DFT results

| Formula | Symmetry | System | Method | Remark | Result | expt. |
|---|---|---|---|---|---|---|
| palladium diarsenide | C2/c | - | LDA | - | lattice constant a 6.929 Å; lattice constant b 6.155 Å; lattice constant c 6.153 Å; density 7.554 g/cm³; mean distance to the nearest neighbour 2.406 Å; β of the conventional cell 120.8 ° | PdAs2 (pyrite, Pa-3): density 7.935 g/cm³ (298 K) |
| NbSnS₄ | P3̄m1 | - | r²SCAN+D3(BJ) | - | lattice constant a 3.522 Å; lattice constant c 11.76 Å | - |
| TiMoSi₄ | P2/c | - | GGA-PBEsol | - | lattice constant a 5.904 Å; lattice constant b 4.656 Å; lattice constant c 5.919 Å; density 5.234 g/cm³; mean distance to the nearest neighbour 2.504 Å; β of the conventional cell 92.75 ° | - |
| Ge5Si3 | P3m1 | Sb substituting for Ge (site 4 of 5), 1 in 20 | GGA-PBEsol | - | lattice constant a 3.980 Å; lattice constant c 12.93 Å; mean distance from the doped site to its 4 nearest neighbours 2.617 Å; change in volume per atom 1.797 % | - |
| Ta2Nb2C3 | R3m | Mn substituting for Nb (3-fold site), 1 in 8 | GGA-PBEsol | - | lattice constant a 3.091 Å; lattice constant c 30.43 Å; mean distance from the doped site to its 3 nearest neighbours 2.024 Å; change in volume per atom -1.490 % | - |
| SnSi4CGe4 | Cm | - | GGA-PBEsol | - | lattice constant a 12.81 Å; lattice constant b 3.782 Å; lattice constant c 9.382 Å | - |
| InGaO₃ | Cm | - | GGA-PBEsol | - | lattice constant a 12.52 Å; lattice constant b 3.230 Å; lattice constant c 6.025 Å; density 6.418 g/cm³; mean distance to the nearest neighbour 1.944 Å; β of the conventional cell 98.96 ° | - |
| SiGe | Imm2 | Al substituting for Si (site 1 of 3), 1 in 15 | GGA-PBEsol | - | lattice constant a 3.948 Å; lattice constant b 3.950 Å; lattice constant c 16.63 Å; mean distance from the doped site to its 4 nearest neighbours 2.454 Å; change in volume per atom 0.833 % | - |
| InAl2Sb2As | P3m1 | S substituting for Sb (next to 4 Al), 1 in 8 | GGA-PBEsol | - | lattice constant a 4.332 Å; lattice constant c 10.44 Å; mean distance from the doped site to its 4 nearest neighbours 2.502 Å; change in volume per atom -2.057 % | - |
| CdHgS₂ | R3m | - | GGA-PBE | - | lattice constant a 4.217 Å; lattice constant c 20.60 Å; density 5.920 g/cm³; mean distance to the nearest neighbour 2.575 Å; shortest distance between two atoms 2.570 Å | - |
| GaAl₃O₆ | R3 | Si_Al (site 3 of 3), 1 out of 12 | GGA-PBEsol | - | lattice constant a 4.851 Å; lattice constant c 13.16 Å; mean distance from the doped site to its 6 nearest neighbours 1.828 Å; change in volume per atom 1.099 % | - |
| tin(II) metaphosphate | R3 | Si_P (site 1 of 2), doped with 25% silicon | PBE+D3(BJ) | - | lattice constant a 5.134 Å; lattice constant c 16.45 Å; mean distance from the doped site to its 3 nearest neighbours 1.608 Å; change in volume per atom -1.270 % | - |
| WPt3 | I4/mmm | - | GGA-PBE | - | lattice constant a 3.919 Å; lattice constant c 8.077 Å; density 20.59 g/cm³; mean distance to the nearest neighbour 2.771 Å; shortest distance between two atoms 2.771 Å | - |
| ZrSn₄S₁₀ | P3̄m1 | - | PBE+D3(BJ) | - | lattice constant a 3.660 Å; lattice constant c 28.91 Å | - |
| tricobalt tetrasulfide | I4₁/amd | - | GGA-PBE | - | lattice constant a 6.567 Å; lattice constant c 9.287 Å | - |
| ZrTi₃Si₈ | Amm2 | - | r²SCAN | - | lattice constant a 7.176 Å; lattice constant b 3.574 Å; lattice constant c 13.91 Å | - |
| Fe₄Pt₅Ni₇ | Cmm2 | Ir_Pt (site 4 of 4), doped with 20% iridium | GGA-PBEsol | - | lattice constant a 7.207 Å; lattice constant b 7.369 Å; lattice constant c 7.363 Å; mean distance from the doped site to its 12 nearest neighbours 2.574 Å; change in volume per atom -0.639 % | - |
| NbWMo2S8 | P1 | - | r²SCAN+D3(BJ) | - | lattice constant a 3.222 Å; lattice constant b 7.090 Å; lattice constant c 9.580 Å | - |
| Ga₃P₂As | Cm | - | GGA-PBE | - | lattice constant a 13.09 Å; lattice constant b 3.949 Å; lattice constant c 11.17 Å; β of the conventional cell 115.2 ° | - |
| Pb₄SeS₃ | Pm3̄m | - | GGA-PBE | - | lattice constant a 6.068 Å | - |
| Ca₂SnGe | - | (010)-cut slab, film thickness ~9 Å, plane indexed on the ordered lattice | GGA-PBEsol | - | lattice constant a 4.147 Å; lattice constant b 11.13 Å; mean distance to the nearest neighbour 2.874 Å; height between the outermost atoms 7.169 Å | - |
| zirconium nitride | P6₃/mmc | P_N, doped with 5.56% phosphorus | r²SCAN | - | lattice constant a 3.217 Å; lattice constant c 5.541 Å; mean distance from the doped site to its 6 nearest neighbours 2.442 Å; change in volume per atom 2.889 % | - |
| In₆Te₃Se₂S | P3m1 | - | r²SCAN+D3(BJ) | - | lattice constant a 4.153 Å; lattice constant c 25.79 Å | - |
| silver nitrite | Imm2 | - | r²SCAN+D3(BJ) | - | lattice constant a 3.191 Å; lattice constant b 6.324 Å; lattice constant c 5.123 Å | a = 3.528, b = 6.172, c = 5.181 Å (diffraction, on the paper's own axes) |
| CdMnO₂ | R3̄m | - | GGA-PBE | not the ground state | lattice constant a 3.264 Å; lattice constant c 16.11 Å | - |
| Al₃B₄N₆P | Imm2 | - | GGA-PBE | - | lattice constant a 2.764 Å; lattice constant b 2.872 Å; lattice constant c 30.33 Å | - |
| GaTeCl | Pnnm | - | PBE+D3(BJ) | - | lattice constant a 5.822 Å; lattice constant b 14.22 Å; lattice constant c 4.096 Å; density 4.559 g/cm³; mean distance to the nearest neighbour 2.372 Å; mean spacing of the layers 7.110 Å | a = 5.852, b = 14.466, c = 4.082 Å (diffraction, on the paper's own axes); GaTeCl (phase not stated): density 4.17 g/cm³ |
| InAl3O6 | R3 | Mg substituting for In, 1 in 4 | GGA-PBE | - | lattice constant a 4.982 Å; lattice constant c 13.43 Å; mean distance from the doped site to its 6 nearest neighbours 2.126 Å; change in volume per atom -1.175 % | - |
| WSSe | - | sheet | GGA-PBEsol | - | lattice constant a 3.208 Å; height between the outermost atoms 3.244 Å | - |
| MgCo3O4 | C2/m | - | GGA-PBEsol | not the ground state | lattice constant a 9.773 Å; lattice constant b 2.892 Å; lattice constant c 5.316 Å; density 6.010 g/cm³; mean distance to the nearest neighbour 2.036 Å; β of the conventional cell 102.9 ° | - |
| B₂AsSb | P4̄m2 | Se_As, 1 out of 8 | GGA-PBE | - | lattice constant a 3.581 Å; lattice constant c 5.056 Å; mean distance from the doped site to its 4 nearest neighbours 2.198 Å; change in volume per atom 0.429 % | - |
| RuSeTe | Pmn2₁ | - | GGA-PBE | - | lattice constant a 3.939 Å; lattice constant b 5.129 Å; lattice constant c 6.249 Å; density 8.093 g/cm³; mean distance to the nearest neighbour 2.551 Å; shortest distance between two atoms 2.527 Å | - |